Calculated properties

formula  space group  system  experimental value  method  remark  theoretical bandgap energy [eV]
AuLaSTe  R3̄m  -  -  HSE12s  doubtful  0.3
BiZnTi  -  film with its surfaces parallel to the (001) planes, t_film ≈ 14 Å, surface ∥ parent {001}_tet, Sn replacing the outermost Bi  -  SOGGA  -  0.0
WMoGe2Si2  Amm2  (010) surface, 6.9 Å film  -  PBEsol  -  0.0
RuGeSi  P4/nmm  (001) surface, 5.4 Å film  -  r2SCAN  -  0.0
SnNi₂LaP  -  film with its surfaces parallel to the (100) planes, slab thickness of about 11 Å, surface indexed in the ordered cell  -  WC  -  0.0
Cu₂AgNi  R3m  -  -  HISS  -  0.0
Pt₃Rh(100) surface  I4/mmm  film 3.9 angstroms in thickness  -  PBEsol  -  0.0
GeO₂ (germanium dioxide)  Cc  -  GeO2 (rutile, P42/mnm): band gap = 4.68 eV  HSE06  -  5.5
NaAlSe2  I4/mcm  -  -  evGW0@PBEsol  -  3.6
SrPd2P4  I4/mmm  (100) surface, 3.4 Å film  -  PBEsol  -  0.0
FeLa₂MgSeS₅  P1  -  -  PBEsol  -  0.0
InPd₂La₃Mg₃(101̄0) surface  P6̄2m  film 19.6 angstroms in thickness  -  HSE06  -  0.0
Nb6InGa  Pm-3  -  -  SCAN  -  0.0
CdK₂Cs₂P₂(112̄0) surface  R3̄m  film 11.5 angstroms in thickness  -  HSE06  -  1.0
ZnPdIrCa₂(100) surface  Imm2  film 8.3 angstroms in thickness  -  HSE06  -  0.0
B2 PdAl  Pm-3m  -  -  HSE06  -  0.0
Al₅RhRu₄  -  film with its surfaces parallel to the (110) planes, film thickness ~9 Å, {310}-oriented with respect to the parent cubic axes, Ga in place of the outermost Al  -  optB88-vdW  -  0.0
InRuLa(101̄0) surface  P6̄2m  film 6.4 angstroms in thickness  -  HISS  -  0.0
AlInSr₃Si₂  Imm2  -  -  HSE06  -  0.0
HgTe (mercury telluride)  Cm  -  HgTe (zincblende, F-43m): band gap = 0.0 eV (298 K, zero-gap, direct)  PBEsol  -  0.0
Hg₄CdS₂Se₃  Cm  -  -  HSE06  -  0.3
Ba₅As₂  C2/c  -  -  MS1  -  0.0
Sc2ZrN2  R-3m  -  -  HSEsol  -  0.0
MoNb₂Te₆  C2/m  free-standing 2D crystal, 1-layer  -  HSE06+D3(BJ)  -  0.0
Ga₂AuPtLa  P4/nmm  -  -  HSE06  -  0.0
Sr4Au2O  I4/mmm  -  -  HSE06  -  0.0
SnCs₂Br₄I₂(100) surface  I4/mmm  film 11.9 angstroms in thickness  SnCs2Br4I2 (alloy, Fm-3m): band gap = 1.63 eV (film, from diffuse reflectance spectra)  HSE12  -  2.5
Sn₂SrBa₃O₈  Cm  -  -  r2SCAN  -  3.4
GeBi₂S₄  R3̄m  free-standing 2D crystal, 1-layer  -  HSE06  -  1.4
Y₄CSn₂(100) surface  I4/mmm  film 4.7 angstroms in thickness  -  HSE06  -  0.6
Mg₃Pt₂  C2/m  -  -  HSE12s+SOC  -  0.0
InGa4Sb5  Imm2  -  -  evGW0@r2SCAN  -  0.8